DFT results

| Compound | Space group | System | lab value | Theory | Theoretical bandgap energy [eV] |
|---|---|---|---|---|---|
| 3R-GaSe | - | nanosheet, 1 layer | GaSe (R3m): band gap 3.5 eV (film, doped, 1 layer, 77 K, Scanning tunnelling spectroscopy) | PBE0@PBE | 3.48 |
| InGaN2 | R-3m, rhombohedral | - | In0.5Ga0.5N (alloy, wurtzite, P63mc): band gap 1.75 eV (film, 295 K, optical absorption) | PBE | 0.42 |